Computed values

trigonal platinum(IV) sulfide (PtS₂) (#164), two-dimensional (2D) nanosheet, 1 layer by HSE06 => calculated smallest direct gap 2.837 eV
β-germanium(IV) nitride (#176), (0001) slab, 6.2 Å film by HSE06@PBE => calculated smallest direct gap 2.114 eV
rocksalt strontia, (001) slab, 7.7 Å film by HSE06@PBE => calculated smallest direct gap 3.766 eV [expt.: SrO (Fm-3m): smallest direct gap 5.79 eV (at X, at an unstated temperature, by optical measurements, on a single crystal)]
tetragonal ordered AlP₀.₄As₀.₆ (#119), (100) slab, 7.9 Å film by HSE06 => calculated smallest direct gap 2.391 eV
rhombohedral zinc dichloride (ZnCl₂) (#166), two-dimensional (2D) nanosheet, 2 layers by HSE06@PBE => calculated smallest direct gap 5.889 eV
orthorhombic AlAsGa₂Sb₂ (#44), (100) slab, 4.3 Å film by PBE => calculated smallest direct gap 0.812 eV
zincblende zinc(II) oxide, (110) slab, 6.4 Å film by HSE06@PBE => calculated smallest direct gap 3.010 eV [expt.: bulk ZnO (zinc blende, F-43m): band gap 3.27 eV]
zinc-blende SiGe (F-43m), (110) surface, 17.6 Å film, hydrogen-capped by rSCAN => calculated smallest direct gap 1.059 eV
cubic lithia (Li₂O) (#225), (110) slab, 8.2 Å film by PBE => calculated smallest direct gap 3.370 eV
trigonal Cd₂IP (#156), (112̄0) slab, 8.7 Å film by PBE => calculated smallest direct gap 1.341 eV
monoclinic GeN₄Si₂ (#11), (010) slab, 7.4 Å film by HSE06@PBE => calculated smallest direct gap 2.248 eV
monoclinic Ge₃SiSn₂ (#8), (010) slab, 4.3 Å film, hydrogen-capped by HSE06 => calculated smallest direct gap 2.697 eV
open-framework Si (Si24) (Cmcm), (001) surface, 19.0 Å film, hydrogen-capped by HSE06 => calculated smallest direct gap 1.139 eV [expt.: bulk Si (Cmcm): smallest direct gap 1.51 eV (single crystal, optical absorption)]
Rb3Bi (P63/mmc), (0001) surface, 5.8 Å film by WC => calculated smallest direct gap 0.632 eV
Ga2AlSbAs2 (I-4m2), (100) surface, 6.2 Å film by optB88-vdW (remark: doubtful: the gap is so narrow that the bands may be crossed or inverted) => calculated smallest direct gap 0.672 eV
cubic ClCsO₄, (110) slab, 5.7 Å film by PBE0@PBE (remark: doubtful: the cells may differ in a second way, such as a distortion that only some of them made, so their differences needn't come from the stated change) => calculated smallest direct gap 7.749 eV